First-principles data

## CuBS<sub>2</sub> (space group I-42d, No. 122), uniaxial strain ∥ [001]: +4.5%
AM05 results
computed smallest direct gap: 1.987 eV
observed: CuBS2 (I-42d): optical gap = 3.61 eV (at an unstated temperature, by diffuse reflectance, on a powder)

## CuAl2-type Ta<sub>2</sub>Ni, +2% biaxial (100) strain at constant perpendicular cell length
PBEsol results
remark: without LO-TO splitting
top zone-centre optical mode: 315 1/cm

## CdZnSi2P4 (space group I-4)
r2SCAN results
electron effective mass m*: 0.42 mₑ

## ScPtRh2 (space group P4/mmm), at 10 GPa
r2SCAN results
N(E) within ~0.2 eV of E<sub>F</sub>: 0.740 states/eV per atom
Fermi velocity averaged over the Fermi surface: 4.948 10⁵ m/s

## VPbO<sub>2</sub> (space group R-3m, No. 166)
SevenNet-l3i5 (machine-learned potential) results
lowest q = 0 optical phonon frequency ν<sub>opt</sub> (minus sign if imaginary): 48.01 1/cm

## HgCN<sub>2</sub> (space group R-3m, No. 166)
PBEsol results
shear modulus (VRH average): 12.03 GPa
polycrystalline Young's modulus (Hill): 34.53 GPa
Poisson's ratio from the Hill-averaged bulk and shear moduli: 0.435
v<sub>L</sub> (polycrystal): 3.832 km s⁻¹
speed of sound (shear waves, polycrystal): 1.296 km s⁻¹
Debye temperature from elastic constants: 182.3 K

## Mg<sub>6</sub>ZnSe<sub>3</sub>Te<sub>4</sub> (space group R3m, No. 160)
AM05 results
harmonic average of the effective mass of holes over crystal directions: 0.567 mₑ

## TaCu (space group P4/nmm)
PET-OMat-S (machine-learned potential) results
ΔE<sub>f</sub>: 0.1 eV per atom

## Ga<sub>2</sub>BiSbO<sub>8</sub> (space group Immm, No. 71), cell parameters taken from Al<sub>2</sub>BiSbO<sub>8</sub>
HSE06 results
computed smallest direct gap: 2.317 eV

## AlGa<sub>2</sub>NAs<sub>2</sub> (space group Imm2, No. 44)
LDA results
average volume per atom: 18 Å³ per atom

## La<sub>6</sub>Sb<sub>3</sub>Se<sub>2</sub>S (space group C2/m, No. 12), uniaxial strain ∥ [010]: +3%
CHGNet 0.3.0 (machine-learned potential) results
strain energy per atom: 5.886 meV per atom
uniaxial stress (tension positive): 1.837 GPa

## SrRu<sub>2</sub>O<sub>6</sub> (space group P-31m, No. 162), ε<sub>biax</sub> = +0.8% in the (10-10) plane
PET-MAD-S 1.6 (machine-learned potential) results
average volume per atom: 14 Å³ per atom

## Ta<sub>2</sub>C (space group P-31m, No. 162)
PBEsol results
ΔE<sub>f</sub>: -0.6 eV per atom
observed: Ta2C (α, hexagonal, P-3m1): formation enthalpy = -0.6827 eV/atom (298 K)

## TiRu<sub>2</sub>PtAl<sub>2</sub> (space group Cmmm, No. 65)
PET-OMat-S (machine-learned potential) results
incompressibility: 203 GPa

## NbWCN (space group Pmn2<sub>1</sub>, No. 31)
PBEsol results
e-ph coupling constant: 0.116
electronic mean free path at T = 300 K: 22.86 nm

## InGa<sub>2</sub>AlSb<sub>4</sub> (space group P-42m, No. 111)
HSE06 results
a-axis lattice constant: 6.244 Å
cell parameter along the c axis: 6.257 Å
ρ: 5.229 g/cm3
avg. NN distance r<sub>NN</sub>: 2.691 Å

## TiGa<sub>2</sub>Al (space group I4/mmm, No. 139)
PBEsol results
Debye temperature from elastic constants: 510.2 K

## MoPt<sub>2</sub> (space group I4/mmm, No. 139), cell parameters taken from TaPt<sub>2</sub>
optB86b-vdW results
Fermi velocity averaged over the Fermi surface: 2.133 10⁵ m/s

## Ta5Pd2 (space group I4/mmm)
OFR2 results
computed bandgap energy: 0.0 eV

## Zr<sub>2</sub>TaSe<sub>4</sub>Te<sub>2</sub> (space group C2/m, No. 12)
r2SCAN+D3(BJ) results
ΔE<sub>f</sub>: -1.1 eV per atom

## AgBO<sub>2</sub> (space group C2/m, No. 12)
PBEsol results
electron effective mass m*: 0.72 mₑ

## KIrS<sub>2</sub> (space group P-3m1, No. 164)
PBEsol results
incompressibility: 78 GPa

## In2TiF6 (space group C2/m), +4.5% shear strain between [001] and [010]
PBEsol results
static dielectric constant: 28

## LaLu<sub>2</sub>In<sub>3</sub> (space group P4/mmm, No. 123)
PET-OMat-S (machine-learned potential) results
lowest q = 0 optical phonon frequency ν<sub>opt</sub> (minus sign if imaginary): 56.46 1/cm

## Ge<sub>4</sub>Te<sub>3</sub>Se (space group R3m, No. 160)
PBEsol results
elastic constant C<sub>44</sub>: 44.31 GPa
Γ-point frequency of the computational cell's topmost phonon branch: 154.3 1/cm
formation energy referenced to the R3m phases of GeTe and GeSe: 14.66 meV per atom
Poisson's ratio from the Hill-averaged bulk and shear moduli: 0.211
v<sub>L</sub> (polycrystal): 3.745 km s⁻¹
speed of sound (shear waves, polycrystal): 2.266 km s⁻¹

## ScTi<sub>2</sub>N<sub>3</sub> (space group P-3m1, No. 164)
HISS+SOC results
average volume per atom: 10 Å³ per atom

## Sr3CaZn2 (space group P4/mmm)
HSE06 results
remark: without LO-TO splitting
top zone-centre optical mode: 125 1/cm

## MgHgZn<sub>2</sub>Te<sub>4</sub> (space group I-4, No. 82)
rev-vdW-DF2 results
ΔE<sub>f</sub>: -0.4 eV per atom

## Mg<sub>5</sub>CdIr<sub>4</sub>Ag<sub>2</sub> (space group I4/mmm, No. 139)
revTPSS results
computed bandgap energy: 0.0 eV

## AuGa (space group I4<sub>1</sub>/amd, No. 141)
LDA results
N(E) within ~0.2 eV of E<sub>F</sub>: 0.419 states/eV per atom
Fermi velocity averaged over the Fermi surface: 7.583 10⁵ m/s

## Mo<sub>2</sub>PtRh (space group P4/mmm, No. 123)
HSE06 results
computed bandgap energy: 0.0 eV

## A15 Ta<sub>3</sub>Pt
HISS results
remark: doubtful: the average over energy may be far from the value at the Fermi level itself, and can even change the other way
N(E) within ~0.4 eV of E<sub>F</sub>: 0.743 states/eV per atom